## Mg3YTe4 in Cmmm
PBEsol results
remark: without LO-TO splitting
maximum zone-center phonon frequency (no LO-TO splitting): 244 cm-1

## orthorhombic Al12WTa3 in Immm, No. 71, +2% equibiaxial strain in (001)
PBEsol results
volume per atom: 16 Å³ per atom

## Al3MoRu2 in P4/mmm
HSE06 results
theoretical band gap: 0.0 eV

## tetragonal Zn3SnSe4 in I4/mmm, No. 139
PET-OMat-S (machine-learned potential) results
volume per atom: 21 Å³ per atom

## monoclinic arsenic monosulfide in C2/c, No. 15, 3 GPa
evGW0@r2SCAN results
theoretical Eg (direct): 1.919 eV

## tetragonal Y2Mg in I4/mmm, No. 139
HSE06 results
volume per atom: 30 Å³ per atom

## orthorhombic CrV11 in Cmmm, No. 65
PBEsol results
volume per atom: 13 Å³ per atom

## orthorhombic hafnium germanate in Cmmm, No. 65
r2SCAN results
volume per atom: 11 Å³ per atom
experiment: HfGeO4 (I41/a): volume 10.34 Å³/atom (diffraction)

## monoclinic nickel germanide in C2/m, No. 12
BEEF-vdW results
volume per atom: 14 Å³ per atom
experiment: NiGe (Pnma): volume 13.40 Å³/atom (diffraction)

## monoclinic AlAgMgTe3 in Cm, No. 8
PBEsol results
volume per atom: 31 Å³ per atom

## hexagonal Ti3ScN4 in P6_3/mmc, No. 194
PBEsol results
near-Fermi-level density of states (DOS, window half-width ≈ 0.4 eV): 0.361 states/eV per atom
isotropic shear modulus μ (Hill approximation): 185.9 GPa
polycrystalline Young's modulus (Hill): 455.0 GPa
c11: 519.2 GPa
c12: 144.4 GPa
c13: 155.2 GPa

## tetragonal NiRuZrHf in P4mm, No. 99
PBEsol results
near-Fermi-level density of states (DOS, window half-width ≈ 0.2 eV): 0.762 states/eV per atom
average Fermi velocity: 3.741 10⁵ m/s